Formula & Symmetry & System & Method & Cell volume per atom [A^3/atom] & experimental value \\
\hline
WRuIr2O8 & Cmm2 & +2% uniaxial strain along [100] & LDA & 10.6 & - \\
L12 Pd3Sn & - & (111)-plane biaxial strain: -3% & LDA & 14.8 & unstrained Pd3Sn (Pm-3m): volume 15.71 Å³/atom (diffraction) \\